Computed values

inverse Heusler Mn2NiGa (space group F-43m) by r2SCAN-L => volume per atom 13.1 Å^3/atom
YInAl2N4 (space group I-4), +4.5% biaxial strain in the (001) plane, other dimensions held by DFT-HSE06 => theoretical lowest direct bandgap 2.753 eV, ΔE vs. the undeformed cell 55.41 meV atom⁻¹, ⟨σ_∥⟩ (tension positive) 13.91 GPa
Mo3Al2Si4 (space group C2, no. 5) by DFT-HSE06 => theoretical band-gap energy 0.00 eV
NiAs-type chromium(II) selenide by DFT-PBEsol (remark: not the ground state) => volume per atom 17.0 Å^3/atom; vs measured: volume 17.97 Å³/atom (diffraction)